First-principles data

At the PET-MAD-S 1.6 (machine-learned potential) level, CGe₃Si₂(112̄0) (P3m1) (5.5 Å film) shows a surface energy γ of 0.7 J/m2. According to HSE06, Al₅Cu₄Ni(110) (P4/mmm) (8.3 Å film) has a workfunction of 4.6 eV. According to r2SCAN, an In atom occupying a Sn lattice site (InSn) in CGe₃Si₃Sn (R3m) (1 in 4) has a unit-cell parameter a of 3.821 angstrom, a cell length c of 37.83 angstrom, a ⟨dNN⟩ (dopant site, 3-fold coordination) of 2.350 angstrom and a relative change in volume per atom of -0.010 %. According to HSE06, the (100) surface of Na3BrI2 (Immm) (11.0 Å film) has a ⟨dNN⟩ of 3.021 angstrom, a film thickness t from the outermost nuclear positions of 9.150 angstrom and a separation of the closest pair of atoms of 2.884 angstrom. At the r2SCAN level, La₃ScZn₄(110) (P4/mmm) (4.9 Å film) shows a surface energy γ of 0.9 J/m2. At the HISS level, CrPd₄(110) (I4/m) (12.9 Å film) (remark: not the ground state) shows a workfunction of 4.8 eV. At the r2SCAN level, Al₄NbNi₂Ta (Cm) shows a density of states N(E) averaged over approximately EF ± 0.4 eV of 0.711 states/eV per atom. At the r2SCAN level, NbNi₄Si₄Ta₃ (Pm) shows a density ρ of 10.24 g cm⁻³, a ⟨dNN⟩ of 2.394 angstrom, a unit-cell parameter a of 6.189 angstrom, a cell length b of 3.669 angstrom, a cell length c of 7.019 angstrom and a ∠(a, c) of the conventional cell of 90.07 degrees. At the HSE06 level, AsCu₂K₄Sb (Amm2) shows a calculated widest band gap in the vicinity of the Fermi level of 1.711 eV and a calculated energy separation between the highest filled and lowest empty states of 1.711 eV. According to rev-vdW-DF2, Br₆Li₂Ru (R3̄) has a reflectivity R(λ = 589 nm) of 19.66 %, a n(589 nm) of 2.484, an extinction coefficient k at 589 nm of 0.478, a n(193 nm) of 2.007 and an extinction coefficient k at 193 nm of 0.209. According to PET-MAD-S 1.6+D3(BJ) (machine-learned potential), F₆SnZn (R3̄) has a cell volume per atom of 13 Å3/atom. Experiment gives it a volume of 13.55 Å³/atom (diffraction). At the TM level, CN₂NbZr₂ (I4/mmm) shows a density of states N(E) averaged over approximately EF ± 0.2 eV of 0.305 states/eV per atom.